formula	symmetry	case	method	remark	result	experimental value
C10H6Te2	P-1	-	HSE06+D3	-	V/N 13.2 A^3/atom	volume = 13.11 Å³/atom (298 K, diffraction)
nitrogen	C222_1	P = 2 GPa	M06-SX	-	calculated minimum direct band gap 10.15 eV; median optical transition energy 14.44 eV	N2 (Pa-3): optical gap = 8.5 eV (film, 6 K, VUV absorption)
calcium gold silicide (CaAu5Si2)	Immm	[010] axis strained uniaxially by -0.5%	DFT (r2SCAN)	-	DOS near EF (about ±0.2 eV) 0.293 states/eV per atom; ΔE vs. the undeformed cell 0.209 meV per atom; uniaxial normal stress (compression negative) -0.766 GPa	-
dipotassium disulfide	Fm-3m	-	DFT (LDA)	doubtful: it includes the strain energy of another functional's geometry	structural energy difference relative to the P-62m form 694.5 meV per atom	-
silver dicyanamide	Pnma	-	DFT-PBEsol	doubtful	hole eff. mass (directional harmonic avg.) 1.199 mₑ	-
MgTi4N5	Immm	-	DFT (r2SCAN)	-	bulk modulus 268 GPa	-
manganese telluride	F-43m	-0.75% biaxial strain parallel to (111)	MACE-MPA-0 (machine-learned potential)	-	ΔE vs. the undeformed cell 0.711 meV per atom; average of the two in-plane principal stresses (tension taken as positive) -0.459 GPa	-
Pt5Ni3 intermetallic	I-4m2	-	hybrid DFT (HSE06)	-	DOS near EF (about ±0.2 eV) 0.511 states/eV per atom; spin polarization ratio near the Fermi energy -47.84 %; largest atomic spin magnetic moment 1.234 Bohr magnetons	-
magnesium tin selenide (MgSn2Se3)	C2/m	Immm atomic arrangement	MACE-MPA-0 (machine-learned potential)	-	V/N 25.8 A^3/atom	-
InGa4P2N2Sb	Cm	-	rSCAN	-	calculated E_gap 0.00 eV	-
ZrAgSn intermetallic	I4/mmm	constrained to the ZrAgGe lattice	DFT (r2SCAN)	-	average distance from each atom to its closest neighbor 2.777 Å; mean distance d_avg of the 9 nearest atoms from the Sn site 2.793 Å	-
cerium iron germanide (CeFeGe2)	Cmcm	-	DFT (LDA)	-	formation energy -0.57 eV atom⁻¹	-
MgZn3Se3Te	P3m1	-	PET-OMAD-S+D3(BJ) (machine-learned potential)	-	arithmetic mean of the Voigt and Reuss shear moduli 19.75 GPa; Hill Young's modulus EH 53.18 GPa; elastic tensor component C11 87.73 GPa; elastic tensor component C12 47.14 GPa; elastic tensor component C13 36.48 GPa; elastic tensor component C33 104.5 GPa	-
tantalum pentoxide	Cmmm	relaxed from P2/m	DFT (LDA)	doubtful: it includes the strain energy of another functional's geometry	structural energy difference relative to the Cmmm form 0.01 meV per atom	-
VMo2S4Te2	P3m1	-	HSE06+D3(BJ)	-	largest atomic spin magnetic moment 1.267 Bohr magnetons	-
PuIr2Si2	P4/nmm	+1.5% uniaxial strain along [110]	DFT-PBEsol	not the ground state	cell length a 4.110 Å; unit-cell parameter c 9.791 Å; mass density 13.75 g/cc; average distance from each atom to its closest neighbor 2.530 Å; shortest Si nearest-neighbour distance 2.365 Å; largest Si–ligand distance in the first coordination shell 2.419 Å	-